First-principles data

| compound | symmetry | case | observed | theory | remark | result |
|---|---|---|---|---|---|---|
| TaMo3S7Se | No. 156 | P substituting for Se, 1 of 4 replaced | - | HSE06+D3(BJ) | - | D(E) averaged from about 0.4 eV below to about 0.4 eV above EF 0.220 states/eV per atom |
| In3Se2S | No. 156 | neutral In vacancy (site 1 of 6), supercell of 36 atoms | - | r2SCAN+D3(BJ) | doubtful: the moment doesn't fit the electron count, so bands are partly filled on this k-mesh | cell spin magnetic moment 0.556 μ_B; maximum spin magnetic moment on a single atom 0.071 μ_B |
| LaBiO2Se | No. 11 | (010) surface plane, 8.1 Å thick layer | - | r2SCAN | - | surface formation energy 0.59 J/m^2 |
| Y3Rh2AgIn3 | No. 157 | - | - | PBEsol+DMFT | - | largest persistent d-electron local moment in the paramagnet 0.033 μ_B; maximum instantaneous local moment of a d shell 1.171 μ_B |
| AgAuPdSn | No. 156 | (11-20) surface plane, 4.6 Å thick layer | - | PBEsol | - | vacuum work function 4.70 eV |
| Ti6Mo3WRh2 | No. 107 | - | - | PET-OMat-S (machine-learned potential) | - | V/N 15.5 Å3/atom |
| Ti3Rh2Au | No. 123 | Mn substituting for Ti (next to 8 Rh and 4 Ti), 1 of 12 replaced | - | HSE06 | - | D(E) averaged from about 0.4 eV below to about 0.4 eV above EF 0.440 states/eV per atom; spin polarisation of the electronic states near the Fermi level 22.82 %; cell spin magnetic moment 14.15 μ_B; maximum spin magnetic moment on a single atom 4.305 μ_B |
| Mg2Cd3Se3Te2 | No. 8 | neutral Cd-on-Te antisite defect (next to 1 Cd and 3 Mg), supercell of 30 atoms | - | LDA | doubtful: the moment doesn't fit the electron count, so bands are partly filled on this k-mesh | cell spin magnetic moment 1.146 μ_B; maximum spin magnetic moment on a single atom 0.101 μ_B |
| yttrium nickelate (YNiO3) | No. 62 | - | - | PBEsol+DMFT | - | largest persistent d-electron local moment in the paramagnet 0.656 μ_B; maximum instantaneous local moment of a d shell 1.380 μ_B; mass enhancement m*/m 2.836 |
| Sr2Pd5Au5 | No. 47 | Ca substituting for Sr (next to 6 Au and 12 Pd), 1 of 4 replaced | - | SCAN+rVV10 | doubtful: it includes the strain energy of another functional's geometry | substitution energy 0.22 eV |
| Cd2Hg2ZnS5 | Cm | neutral Cd vacancy (site 1 of 2), 50-atom cell, from the pure elements | - | HSE06 | doubtful: it includes the strain energy of another functional's geometry | E_form 4.91 eV |
| KLi2SbSe4 | No. 121 | (100) surface plane, 3.5 Å thick layer | - | HSE06 | - | surface formation energy 0.23 J/m^2 |
| Pb3Sn2Se2Te3 | No. 12 | (100) surface plane, 6.4 Å thick layer | - | HSE12 | - | theoretical minimum direct band gap 0.638 eV |
| VAu3 | No. 139 | Ag substituting for Au (site 1 of 2), 1 of 24 replaced | - | BEEF-vdW | doubtful: it includes the strain energy of another functional's geometry | substitution energy 0.19 eV |
| PdNi5 | No. 189 | (10-10) surface plane, 15.1 Å thick layer | - | PBEsol | - | D(E) averaged from about 0.2 eV below to about 0.2 eV above EF 1.823 states/eV per atom; spin polarisation of the electronic states near the Fermi level -84.72 %; maximum spin magnetic moment on a single atom 0.802 μ_B |
| Sr2TeI2 | No. 164 | Cl substituting for Te, 1 of 7 replaced | - | r2SCAN+D3(BJ) | doubtful | substitution energy 0.54 eV |
| CuC4N6 | No. 136 | - | - | AK13 | - | photon energy at which the absorption coefficient reaches 10 μm⁻¹ 5.050 eV; R at 589 nm 8.569 %; real refractive index (589 nm) 1.828; optical extinction coefficient at a wavelength of 589 nm 0.004; real refractive index (193 nm) 1.333; optical extinction coefficient at a wavelength of 193 nm 1.923 |
| Ga5AlN4P2 | No. 146 | neutral native N interstitial, supercell of 24 atoms | - | GW (G0W0 from r2SCAN) | - | theoretical max. energy gap near EF 1.291 eV; theoretical gap between the highest occupied and lowest unoccupied levels 1.291 eV |
| c-boron phosphide | - | Te substituting for B, 1 of 27 replaced | undoped BP (adamantine, F-43m): band gap = 2.0 eV (300 K) | HISS | doubtful | theoretical max. energy gap near EF 1.100 eV; cell spin magnetic moment 0.250 μ_B; maximum spin magnetic moment on a single atom 0.025 μ_B |
| In2GaAl2As5 | No. 5 | (100) surface plane, 13.9 Å thick layer | - | optB88-vdW | - | electron affinity (EA) 3.62 eV |
| Ca3N2 | R-3c | Bi substituting for Ca, 1 in 18 | - | HSE06 | doubtful: it includes the strain energy of another functional's geometry | substitution energy 2.83 eV |
| La2MnPt3As4 | No. 115 | - | - | vdW-DF-cx | not the ground state | D(E) averaged from about 0.4 eV below to about 0.4 eV above EF 0.499 states/eV per atom; spin polarisation of the electronic states near the Fermi level -33.05 %; maximum spin magnetic moment on a single atom 3.510 μ_B |
| L12 VCo3 | - | - | - | PBEsol | - | D(E) averaged from about 0.4 eV below to about 0.4 eV above EF 0.993 states/eV per atom |
| CaPt2Ga2 | No. 139 | (100) surface plane, 8.2 Å thick layer | - | HSEsol | - | D(E) averaged from about 0.2 eV below to about 0.2 eV above EF 0.338 states/eV per atom |
| RuCuZn2 | No. 225 | (110) surface plane, 6.2 Å thick layer | - | PET-OMat-S (machine-learned potential) | - | surface formation energy 1.44 J/m^2 |
| Hf4InTe8 | No. 166 | neutral Hf vacancy (site 1 of 2), 26 atoms per supercell, pure elements as reference | - | HSE06 | doubtful: it includes the strain energy of another functional's geometry | E_form 2.51 eV |
| CsGaS3 | No. 14 | In substituting for Ga, 1 of 8 replaced | undoped CsGaS3 (P21/c): band gap = 2.78 eV (powder, optical absorption edge) | LDA | - | theoretical max. energy gap near EF 2.260 eV; theoretical gap between the highest occupied and lowest unoccupied levels 2.260 eV |
| MgCdZn2S4 | I-42m | - | - | r2SCAN0 | - | theoretical E_gap 4.22 eV |
| Ti3NbMo2Al4 | No. 1 | - | - | PET-OMAD-S (machine-learned potential) | - | S-wave velocity of the polycrystalline material 3.349 km s⁻¹; elastic-constant Debye temperature TD 444.5 K |
| RuAgCu2 | No. 156 | (11-20) surface plane, 4.0 Å thick layer | - | PBEsol | - | surface formation energy 1.84 J/m^2 |
| AlInGa3P5 | Cm | - | - | PBEsol | - | V/N 21.1 Å3/atom |
| Sc3AgRh2Ge3 | No. 38 | - | - | TM | - | D(E) averaged from about 0.4 eV below to about 0.4 eV above EF 0.525 states/eV per atom |